{"formula": "PdPt2Hg", "sg": "R-3m", "case": "no spin", "xc": "r²SCAN", "heat of formation [eV/atom]": 0.04}
{"formula": "LiBeN (lithium beryllium nitride)", "sg": "P6_3/mmc, no. 194", "xc": "PBE", "energy relative to the most stable decomposition products [meV atom⁻¹]": 37}
{"formula": "Tl2MnCr2O6 (thallium manganese chromium oxide)", "sg": "Pnma, no. 62", "xc": "r²SCAN+rVV10", "heat of formation [eV/atom]": -1.91}
{"formula": "Cs3Pd2O4 (cesium palladium oxide)", "sg": "Cmcm, no. 63", "xc": "r²SCAN+rVV10", "remark": "the magnetic order is undecided", "max. atomic moment [μB]": 0.22, "saturation magnetization [T]": 0.06, "absolute value of the spin polarization at EF [%]": 99, "E(lowest non-FM order) − E(FM) [meV per magnetic atom]": 2}
{"formula": "PbHgF3", "sg": "I4/mmm", "xc": "HSE06", "calculated energy band gap [eV]": 3.51}
{"formula": "K2NiMnCl6 (potassium nickel manganese chloride)", "sg": "P4/mmm, no. 123", "xc": "r²SCAN+U+rVV10", "atomic volume [Å3/atom]": 23.4}
{"formula": "TlCdCrF5 (thallium cadmium chromium fluoride)", "sg": "Pmmm, no. 47", "xc": "r²SCAN+U", "mass density [g/cm^3]": 5.09}
{"formula": "MoBr2F", "sg": "C2/m, no. 12", "xc": "r²SCAN+rVV10", "net spin moment [μB/atom]": 0.00}
{"formula": "Ag2MgFe2S5 (silver magnesium iron sulfide)", "sg": "Cmc2_1, no. 36", "xc": "r²SCAN", "calculated energy band gap [eV]": 1.03}
{"formula": "chalcopyrite zinc germanium nitride", "expt.": "ZnGeN2 (Pna21): band gap 3.2 eV (powder, diffuse reflectance at room temperature)", "xc": "r²SCANh", "calculated direct gap Eg^dir [eV]": 2.87, "mass density [g/cm^3]": 6.13, "energy relative to the most stable decomposition products [meV atom⁻¹]": 8}
{"formula": "NbSeI3", "sg": "P2/c, no. 13", "xc": "r²SCAN+rVV10", "atomic volume [Å3/atom]": 34.4}
{"formula": "U4ON3", "sg": "R-3m, no. 166", "xc": "r²SCAN", "calculated energy band gap [eV]": 0.00}
{"formula": "CsAuSn2Sb (cesium gold tin antimonide)", "sg": "I4mm, no. 107", "xc": "r²SCAN", "heat of formation [eV/atom]": -0.29}
{"formula": "Rb2NaBiBr6 (rubidium sodium bismuth bromide)", "sg": "Fm-3m, no. 225", "xc": "r²SCAN+rVV10", "mass density [g/cm^3]": 4.09, "energy relative to the most stable decomposition products [meV atom⁻¹]": 44, "cohesive energy (E_coh) [eV/atom]": 2.91}
{"formula": "Li2CrO3 (lithium chromium oxide)", "sg": "Fdd2, no. 43", "xc": "r²SCAN+U", "max. atomic moment [μB]": 1.70, "saturation magnetization [T]": 0.46, "E(lowest non-FM order) − E(FM) [meV per magnetic atom]": 9}
{"formula": "Mn-Pd-Pt compound Mn2PdPt2", "sg": "I4mm, no. 107", "xc": "PBE", "mass density [g/cm^3]": 13.64, "energy relative to the most stable decomposition products [meV atom⁻¹]": 15, "cohesive energy (E_coh) [eV/atom]": 4.89, "density of states at the Fermi level [per eV per atom]": 0.45}
{"formula": "NbNiB (niobium nickel boride)", "sg": "Cmcm, no. 63", "case": "(0 1 0)-oriented surface, without spin polarization", "xc": "r²SCAN", "E_surf [J/m^2]": 2.96}
{"formula": "Ca2Fe7Ge5", "sg": "I4/mmm", "xc": "PBEsol", "max. atomic moment [μB]": 2.30, "saturation magnetization [T]": 0.27, "absolute value of the spin polarization at EF [%]": 23, "E(lowest non-FM order) − E(FM) [meV per magnetic atom]": -13}
{"formula": "NaCaBi", "sg": "P63/mmc", "xc": "r²SCAN+rVV10", "net spin moment [μB/atom]": 0.00}
{"formula": "Lu-Mn-Bi compound LuMn5Bi6", "sg": "R-3m, no. 166", "xc": "r²SCAN", "heat of formation [eV/atom]": -0.15}
{"formula": "V3AlC (vanadium aluminum carbide)", "sg": "Pm-3m, no. 221", "xc": "r²SCAN", "bulk modulus K [GPa]": 169}
{"formula": "Cu2SnS4 (copper tin sulfide)", "sg": "I-4, no. 82", "xc": "r²SCAN", "heat of formation [eV/atom]": -0.27}
{"formula": "Li3MgTaO5 (lithium magnesium tantalum oxide)", "sg": "P-1, no. 2", "case": "start: r²SCAN", "xc": "GW (G0W0@r²SCAN)", "calculated energy band gap [eV]": 7.23}
{"formula": "W2FeB2 (tungsten iron boride)", "sg": "P4/mbm, no. 127", "xc": "PBEsol", "magnetization μ_0M (PBEsol) [T]": 0.00}